Calculated properties

- PtPdZrSi2 (space group No. 119): PET-OMAD-S (machine-learned potential) second-order elastic constant C44 73.20 GPa, Poisson's ratio ν_H in the Hill approximation 0.347, polycrystalline longitudinal sound velocity 5.185 km s⁻¹, transverse elastic wave velocity in the polycrystal 2.509 km s⁻¹, Debye temperature from elastic wave velocities 336.0 K
- ZnFrAs (space group No. 187): HSE06 second-order elastic constant C44 12.16 GPa, Poisson's ratio ν_H in the Hill approximation 0.230, polycrystalline longitudinal sound velocity 3.046 km s⁻¹, transverse elastic wave velocity in the polycrystal 1.804 km s⁻¹, Debye temperature from elastic wave velocities 187.1 K
- Ba2Ir3Pt (space group R-3m): SevenNet-0 (machine-learned potential) second-order elastic constant C44 41.29 GPa, maximum zone-centre vibrational frequency of the computational cell 144.1 cm^-1, Poisson's ratio ν_H in the Hill approximation 0.359, polycrystalline longitudinal sound velocity 3.656 km s⁻¹, transverse elastic wave velocity in the polycrystal 1.714 km s⁻¹, Debye temperature from elastic wave velocities 208.2 K
- ZrGeO4 (space group No. 141): rigid-ion Morse (force field) second-order elastic constant C44 46.73 GPa, Poisson's ratio ν_H in the Hill approximation 0.358, polycrystalline longitudinal sound velocity 7.878 km s⁻¹, transverse elastic wave velocity in the polycrystal 3.706 km s⁻¹, Debye temperature from elastic wave velocities 545.3 K
- CoZr2 (space group No. 139): MACE-MPA-0 (machine-learned potential) second-order elastic constant C44 37.20 GPa, maximum zone-centre vibrational frequency of the computational cell 192.7 cm^-1, Poisson's ratio ν_H in the Hill approximation 0.369, polycrystalline longitudinal sound velocity 4.874 km s⁻¹, transverse elastic wave velocity in the polycrystal 2.219 km s⁻¹, Debye temperature from elastic wave velocities 281.2 K [experiment: CoZr2 (I4/mcm): Debye temperature 260 K (polycrystal, calorimetric, T^3 term of low-temperature specific heat at 9 T); CoZr2 (tetragonal CuAl2-type, I4/mcm): transverse speed of sound 1.736 km/s (300 K, ultrasonic sound velocity)]
- GaAgPt2 (space group No. 123): MACE-MPA-0 (machine-learned potential) second-order elastic constant C44 50.92 GPa, Poisson's ratio ν_H in the Hill approximation 0.368, polycrystalline longitudinal sound velocity 3.755 km s⁻¹, transverse elastic wave velocity in the polycrystal 1.715 km s⁻¹, Debye temperature from elastic wave velocities 229.4 K
- ordered Mg2Zn1.5Cd1.5Co (space group No. 166), superlattice with 1/1 periodicity: MACE-MPA-0 (machine-learned potential) second-order elastic constant C44 35.91 GPa, Poisson's ratio ν_H in the Hill approximation 0.294, polycrystalline longitudinal sound velocity 4.497 km s⁻¹, transverse elastic wave velocity in the polycrystal 2.429 km s⁻¹, Debye temperature from elastic wave velocities 308.0 K
- CuIrTi4 (space group No. 123): MACE-MPA-0 (machine-learned potential) second-order elastic constant C44 91.85 GPa, Poisson's ratio ν_H in the Hill approximation 0.316, polycrystalline longitudinal sound velocity 5.548 km s⁻¹, transverse elastic wave velocity in the polycrystal 2.878 km s⁻¹, Debye temperature from elastic wave velocities 385.1 K
- HgCdSSe (space group R3m): Stillinger-Weber (force field) second-order elastic constant C44 24.92 GPa, maximum zone-centre vibrational frequency of the computational cell 361.9 cm^-1, Poisson's ratio ν_H in the Hill approximation 0.294, polycrystalline longitudinal sound velocity 3.784 km s⁻¹, transverse elastic wave velocity in the polycrystal 2.043 km s⁻¹, Debye temperature from elastic wave velocities 228.1 K
- CsKRbAu3As2 (space group R-3m), 2 + 2 superlattice: PET-OMAD-S+D3(BJ) (machine-learned potential) second-order elastic constant C44 11.45 GPa, Poisson's ratio ν_H in the Hill approximation 0.321, polycrystalline longitudinal sound velocity 2.492 km s⁻¹, transverse elastic wave velocity in the polycrystal 1.278 km s⁻¹, Debye temperature from elastic wave velocities 143.0 K
- CaLiCl3 (space group No. 161): MACE-MPA-0 (machine-learned potential) second-order elastic constant C44 8.83 GPa, Poisson's ratio ν_H in the Hill approximation 0.170, polycrystalline longitudinal sound velocity 3.560 km s⁻¹, transverse elastic wave velocity in the polycrystal 2.245 km s⁻¹, Debye temperature from elastic wave velocities 254.0 K
- SnIn2AgSr (space group No. 107): PET-OMat-S (machine-learned potential) second-order elastic constant C44 19.16 GPa, Poisson's ratio ν_H in the Hill approximation 0.306, polycrystalline longitudinal sound velocity 3.148 km s⁻¹, transverse elastic wave velocity in the polycrystal 1.665 km s⁻¹, Debye temperature from elastic wave velocities 182.8 K
- PbSnCdCa4 (space group No. 166), superlattice with 2/2 periodicity: MACE-MPA-0 (machine-learned potential) second-order elastic constant C44 19.41 GPa, Poisson's ratio ν_H in the Hill approximation 0.231, polycrystalline longitudinal sound velocity 3.605 km s⁻¹, transverse elastic wave velocity in the polycrystal 2.133 km s⁻¹, Debye temperature from elastic wave velocities 221.7 K
- BiCs2SbS4 (space group No. 160), superlattice with 1/1 periodicity: PET-OMAD-S (machine-learned potential) second-order elastic constant C44 20.17 GPa, Poisson's ratio ν_H in the Hill approximation 0.288, polycrystalline longitudinal sound velocity 3.501 km s⁻¹, transverse elastic wave velocity in the polycrystal 1.911 km s⁻¹, Debye temperature from elastic wave velocities 206.7 K
- NiAuAg2 (space group R3m): MACE-MPA-0 (machine-learned potential) second-order elastic constant C44 27.38 GPa, maximum zone-centre vibrational frequency of the computational cell 193.5 cm^-1, Poisson's ratio ν_H in the Hill approximation 0.363, polycrystalline longitudinal sound velocity 3.499 km s⁻¹, transverse elastic wave velocity in the polycrystal 1.623 km s⁻¹, Debye temperature from elastic wave velocities 214.4 K
- GaAgSe2 (space group No. 115): LDA second-order elastic constant C44 27.00 GPa, Poisson's ratio ν_H in the Hill approximation 0.367, polycrystalline longitudinal sound velocity 3.971 km s⁻¹, transverse elastic wave velocity in the polycrystal 1.822 km s⁻¹, Debye temperature from elastic wave velocities 213.2 K [experiment: GaAgSe2 (chalcopyrite, I-42d): Debye temperature 156 K]
- ordered ZnS0.5Se0.25Te0.25 (space group No. 82): Stillinger-Weber (force field) second-order elastic constant C44 41.88 GPa, Poisson's ratio ν_H in the Hill approximation 0.313, polycrystalline longitudinal sound velocity 5.149 km s⁻¹, transverse elastic wave velocity in the polycrystal 2.687 km s⁻¹, Debye temperature from elastic wave velocities 315.6 K